DFT results

compound  space group  system  method  remark  result  measured
1T-titanium diselenide  -  neutral fluorine interstitial (Fᵢ), pure-element reservoirs, 27-atom supercell  r2SCAN+D3(BJ)  -  defect formation energy -1.33 eV  -
NiPtSi₂  Pmn2₁, no. 31  -  DFT (PBEsol)  doubtful: it includes the strain energy of another functional's geometry  ΔH_f -0.63 eV/atom  -
CdCl2  -  neutral Cd vacancy in a sheet, 36-atom cell  HSEsol  -  electron affinity 8.62 eV  -
AlGa2P3  Cmc21  -  DFT (PBE)  -  unit-cell edge length a 11.65 Å; b 6.723 Å; lattice constant c 6.391 Å; density 3.442 g/cm3; average distance from each atom to its closest neighbor 2.379 Å; min. internuclear distance 2.377 Å  -
ordered Si₁.₅Ge₁.₅N₄  Cc, no. 9  carbon at the nitrogen position (CN) (site 4 of 8), site fraction 1/16  DFT (PBEsol)  doubtful  total magnetic moment per cell 0.500 Bohr magnetons; largest local magnetic moment (spin contribution) 0.193 Bohr magnetons  -
Ge₂N₄Si  Pm, no. 6  neutral silicon-on-germanium antisite defect (SiGe) (site 2 of 4), pure-element reservoirs, 28-atom supercell  PET-OMat-S (machine-learned potential)  -  defect formation energy -2.60 eV  -
Sb2Se3  Pnma  -  PBE+D3(BJ)  -  theoretical minimum vertical band gap 0.815 eV  smallest direct gap 1.17 eV (orthorhombic, 298 K)
cotunnite-type lead fluoride  -  -  DFT (PBEsol)  -  unit-cell edge length a 6.394 Å; b 3.857 Å; lattice constant c 7.651 Å  a = 6.447, b = 3.902, c = 7.651 Å (cotunnite (alpha), powder, 300 K, Pnma setting, x-ray diffraction, on the paper's own axes)
Fe₂Si₂Y (100) surface  I4/mmm, no. 139  9.8 Å thick film  DFT (PBEsol)  doubtful  DOS near E_F (about ±0.2 eV) 1.127 states/eV per atom  -
PtRu₂ (110) surface  C2/m, no. 12  7.8 Å thick film  DFT (PBEsol)  -  work function φ 4.74 eV  -
Cs₂GeI₆ (111) surface  Fm-3m, no. 225  6.5 Å thick film  HSE06+D3(BJ)  -  theoretical E_g 0.63 eV  -
AsBeK₄P (11-20) surface  R3m, no. 160  8.5 Å thick film  RPBE+D3  doubtful: it includes the strain energy of another functional's geometry  specific surface energy 0.44 J/m2  -
Cd3F2Br2Cl2  Fmmm  -  PBE+D3  -  ΔH_f -1.31 eV/atom  -
rhombohedral bismuth selenide  -  -  r2SCAN+D4  -  theoretical largest energy gap near the Fermi level 0.660 eV; theoretical E_LUMO − E_HOMO 0.660 eV  band gap 0.27 eV (tetradymite, 298 K)
marcasite-type ruthenium diarsenide  -  neutral nitrogen interstitial (Nᵢ), 24-atom host supercell, Ru-rich regime  DFT (PBE)  -  defect formation energy 3.12 eV  -
1T-HfS2  P-3m1  sheet, 1 layer  PBE0@PBE  -  theoretical minimum vertical band gap 3.836 eV  -
InGa3As4  Amm2  Sn substituting for In, 1 in 4  r2SCAN meta-GGA  doubtful  ΔE_sub 1.18 eV  -
CoNi₂Si₆  Immm, no. 71  -  DFT (PBEsol)  -  unit-cell edge length a 3.779 Å; b 5.350 Å; lattice constant c 11.32 Å; density 5.005 g/cm3; average distance from each atom to its closest neighbor 2.302 Å; min. internuclear distance 2.295 Å  -
wurtzite zinc sulfide (10-10) surface  P6₃mc, no. 186  16.7 Å thick film  PBE0@PBE  -  ionization energy 7.23 eV  ZnS (phase not stated): ionisation energy 7.5 eV (photothreshold)
PtCrSb2  P-3m1  (10-10) surface, 7.1 Å film  DFT (PBEsol)  -  magnetization M 0.80 μ_B/atom  -
L11 CuNi  R-3m, no. 166  -  DFT-LDA  -  mean carrier speed at the Fermi energy 3.660 10⁵ m/s  -
ordered Cd₀.₅Hg₀.₅Te (110) surface  Pmc2₁, no. 26  11.9 Å thick film  PET-OMat-S (machine-learned potential)  -  specific surface energy 0.12 J/m2  -
Sc2AlN3  Immm  -  DFT (PBE)  doubtful: it includes the strain energy of another functional's geometry  ΔH_f -1.57 eV/atom  -
cristobalite-type BPO4  I-4  Zn substituting for B, 20% Zn  DFT-LDA  -  total magnetic moment per cell 1 Bohr magnetons; largest local magnetic moment (spin contribution) 0.108 Bohr magnetons  -